Simulation summary

When HfNbC2 in Pmmm is calculated with DFT-PBE, the V/N is 12 Å³/atom.
We ran DFT-PBEsol on Na2AgMnF6 in No. 225 and found that its crystal density is 3.622 g cm⁻³, its nearest-neighbor distance averaged over all atoms is 2.172 angstrom, its a-axis lattice constant is 8.396 angstrom and its Na-site bond length averaged over the 12 nearest neighbours is 2.973 angstrom.
We ran MACE-MPA-0+D3(BJ) (machine-learned potential) on Bi2O3 in Fd-3m and found that its V/N is 18 Å³/atom. In the lab, Bi2O3 (P-421c) shows a volume of 16.91 Å³/atom (diffraction).
When MgZn3O4 in Pm is calculated with rigid-ion Morse (force field), the V/N is 12 Å³/atom.
When rock-salt InSb in No. 225 is calculated with DFT-PBEsol, the B0 is 58 GPa. Experimentally, InSb (F-43m) has a bulk modulus of 47.3 GPa.
When NiCuAl2 in No. 8 (at the lattice parameters of AgCuAl2) is calculated with LAK, the electronic density of states near the Fermi level (within about 0.2 eV) is 0.279 states/eV per atom and the mean Fermi velocity ⟨vF⟩ is 7.326 10⁵ m/s.
We ran EAM (force field) on L10 CoPt in P4/mmm and found that its C44 is 97.46 GPa, its isotropic Poisson ratio (VRH) is 0.371, its speed of sound (longitudinal, polycrystalline) is 4.457 km/s, its shear sound speed (polycrystalline) is 2.019 km/s and its elastic-constant Debye temperature TD is 289.1 K.
When zinc-blende BP ((001) biaxial strain, ε∥ = +2.25%, ε⊥ = 0) is calculated with GFN1-xTB (tight binding), the lowest optical phonon frequency at Γ (imaginary shown as negative) is 744.5 cm^-1.
We ran SevenNet-l3i5 (machine-learned potential) on K2TaSbO6 in No. 123 (remark: without LO-TO splitting) and found that its ω_max(Γ) is 762 cm^-1.
We ran optB88-vdW on BiSb3Se4Te2 in No. 6 ((001) plane strained biaxially by -1.5%) and found that its calculated Eg^dir is 0.307 eV.
When CdZnS2 in P3m1 (+3% biaxial strain in the (11-20) plane) is calculated with DFT-PBEsol, the a-axis lattice constant is 4.000 angstrom, the unit cell dimension c is 26.92 angstrom, the crystal density is 4.438 g cm⁻³, the nearest-neighbor distance averaged over all atoms is 2.409 angstrom, the minimum distance from Zn to its nearest neighbors is 2.350 angstrom and the longest Zn bond length in the first coordination shell is 2.433 angstrom.
When Ga2NP in No. 187 (at the lattice parameters of Al2NP) is calculated with PBE+D3(BJ), the nearest-neighbor distance averaged over all atoms is 2.108 angstrom and the Ga-site bond length averaged over the 3 nearest neighbours is 2.108 angstrom.